Ni<sub>6</sub>Au<sub>3</sub>Zn<sub>2</sub>Cu (#12) by LDA => total magnetic moment per atom 0.00 μB/atom
TiVBr<sub>6</sub> (#162), with the lattice vectors of HfVBr<sub>6</sub> by HSE06+D3(BJ) => total magnetic moment per atom 0.00 μB/atom
tetragonal Ba2CuTeO6 (#139) by HSEsol => total magnetic moment per atom 0.10 μB/atom
Y<sub>3</sub>Fe<sub>2</sub>Cd (#123), with the lattice vectors of Y<sub>3</sub>Fe<sub>2</sub>Zn by GGA-PBEsol => total magnetic moment per atom 0.38 μB/atom
MnRhPtZn (#216) by GGA-PBEsol => total magnetic moment per atom 1.04 μB/atom
FeCo<sub>4</sub>Mn (#191), +1.2% strain applied along the [0001] axis by r²SCAN (remark: doubtful) => total magnetic moment per atom 0.96 μB/atom
CoNiIn<sub>2</sub> (#123) by GGA-PBEsol => total magnetic moment per atom 0.19 μB/atom
Mn6Zn2CN (Fm-3m) by LDA => total magnetic moment per atom 0.68 μB/atom
CoPbF6 (R-3) by r²SCAN => total magnetic moment per atom 0.38 μB/atom
Fr<sub>2</sub>MnI<sub>6</sub> (#225) by HISS => total magnetic moment per atom 0.33 μB/atom
Ca<sub>2</sub>Co<sub>3</sub>Zn (#166) by WC => total magnetic moment per atom 0.58 μB/atom
In<sub>2</sub>CuO<sub>4</sub> (#130), with the lattice vectors of Bi<sub>2</sub>CuO<sub>4</sub> by HISS => total magnetic moment per atom 0.14 μB/atom
VAu7 (Fm-3m), on the lattice of VRh7 by r²SCAN => total magnetic moment per atom 0.44 μB/atom
inverse Heusler Fe<sub>2</sub>CoGa by OFR2 => total magnetic moment per atom 1.34 μB/atom; vs measured: Fe2CoGa (L2_1, Fm-3m): saturation moment per atom = 1.27 μB
V3Al (Pm-3n) by rSCAN => total magnetic moment per atom 0.47 μB/atom
M'-type gadolinium orthotantalate, -2% (001) biaxial strain by HSE06 => total magnetic moment per atom 1.17 μB/atom; vs measured: unstrained GdTaO4 (C2/c): saturation moment per atom = 1.147 μB (powder, saturating magnetisation at 2 K and 9 T)
Ba2MnCo3Sb4 (C222) by PBEsol+SOC => total magnetic moment per atom 0.53 μB/atom
Cr2PtAu5 (I4/mmm) by r²SCAN => total magnetic moment per atom 1.12 μB/atom
Mn<sub>2</sub>AgAl<sub>3</sub> (#123) by r²SCAN => total magnetic moment per atom 0.87 μB/atom
TaNb<sub>2</sub>Co<sub>6</sub>Ga<sub>3</sub> (#71) by r²SCAN => total magnetic moment per atom 0.50 μB/atom
VWSe<sub>2</sub>Te<sub>2</sub> (#187) by r²SCAN => total magnetic moment per atom 0.17 μB/atom
caesium hexafluoroosmate(V) (#148) by MS0 => total magnetic moment per atom 0.38 μB/atom
MnPd<sub>5</sub> (#65) by r²SCAN => total magnetic moment per atom 0.94 μB/atom
Ta<sub>2</sub>Re<sub>2</sub>S<sub>7</sub>Se (#156) by r²SCAN-L => total magnetic moment per atom 0.13 μB/atom
NiPt3 (Pm-3m), on the lattice of TaPt3 by r²SCAN-L => total magnetic moment per atom 0.43 μB/atom
YFeOSe<sub>2</sub> (#12) by HSE06 (remark: doubtful: the cell isn't fully relaxed) => total magnetic moment per atom 0.61 μB/atom
Cd<sub>2</sub>Gd<sub>2</sub>NiPtGe<sub>4</sub> (#21) by GGA-PBEsol => total magnetic moment per atom 1.39 μB/atom
Cu<sub>2</sub>MoBr<sub>6</sub> (#148) by r²SCAN+rVV10 (remark: doubtful: the run may have ended in a false, metastable or unconverged electronic or spin state) => total magnetic moment per atom 0.42 μB/atom
KFeO<sub>3</sub> (#146) by PBEsol+SOC => total magnetic moment per atom 0.00 μB/atom
vanadium(IV) oxide(R), +0.75% (110) biaxial strain by v2-sregTM => total magnetic moment per atom 0.33 μB/atom
FeRhSi<sub>2</sub> (#123) by mBEEF => total magnetic moment per atom 0.28 μB/atom
VNi<sub>2</sub>Si<sub>2</sub> (#139) by rev-vdW-DF2+SOC => total magnetic moment per atom 0.19 μB/atom